Calculated properties

With r²SCAN, we obtain for La₂FeAs₄ (Fmm2, #42) a largest atomic moment of 2.86 μB, a magnetisation of 0.00 T, a size of the spin polarisation at Fermi level of 0.0 % and a lead of parallel spins over the best other order of -314 meV per magnetic atom.

Measurements on BaNbO2N (perovskite, Pm-3m) find a band gap of 1.7 eV. With HSE06, we obtain for BaNbO₂N (Pmc2₁, #26) a computed band gap of 2.78 eV.

Calculations on Na₂ZnS₂ (P4̄2m, #111) with r2SCAN+rVV10 yield an energy of formation of -1.01 eV per atom.

Calculations on CrTiBr₆ (P4₂/m, #84) with r2SCAN+U+rVV10 yield an energy of formation of -1.16 eV per atom.

Calculations on K6RuAs4 (P63mc) with r²SCAN yield a largest atomic moment of 0.90 μB, a magnetisation of 0.00 T and a lead of parallel spins over the best other order of -8.6 meV per magnetic atom.

With r²SCAN, we obtain for NaPt2In (Fm-3m) an energy of formation of -0.36 eV per atom.

Experimentally, As2O3 (P21/c) has a highest zone-centre phonon of 814 cm⁻¹ (Raman). Calculations on claudetite (As2O3) (P21/c) with r2SCAN+rVV10, harmonic yield a lowest optical phonon at Γ (negative if imaginary) by r2SCAN of 33 cm⁻¹, a highest phonon at Γ without the LO shift by r2SCAN of 854 cm⁻¹, a lowest phonon among the waves that double the cell (negative if imaginary) by r2SCAN of 22 cm⁻¹, a most imaginary phonon (negative, or 0 if there is none) by r2SCAN of 0 cm⁻¹, a top of the phonon spectrum by r2SCAN of 857 cm⁻¹ and a mean phonon frequency by r2SCAN of 355 cm⁻¹.

With r²SCAN, we obtain for KMgAs (P4/nmm, #129) a density of 2.86 g/cm³, an energy above competing phases of -123 meV/atom and a cohesive energy of 2.66 eV/atom.

Calculations on CuIrS₃ (Pmma, #51) with r²SCAN yield a net moment of 0.00 μB per atom.

Calculations on copper(II) hexafluorotitanate (CuTiF₆) (P4/mmm, #123) with r2SCAN+U yield a density of 3.06 g/cm³, an energy above competing phases of 131 meV/atom and a states at Fermi level of 0.27 per eV per atom.

With HSEsol, we obtain for Cs₂AgGaBr₆ (P3̄m1, #164) a net moment of 0.00 μB per atom.

With r2SCAN with spin-orbit coupling in second variation, we obtain for SrAcCrO₄ (I4mm, #107) an orbital moment of the most magnetic atom in r2SCAN of -0.026 μB.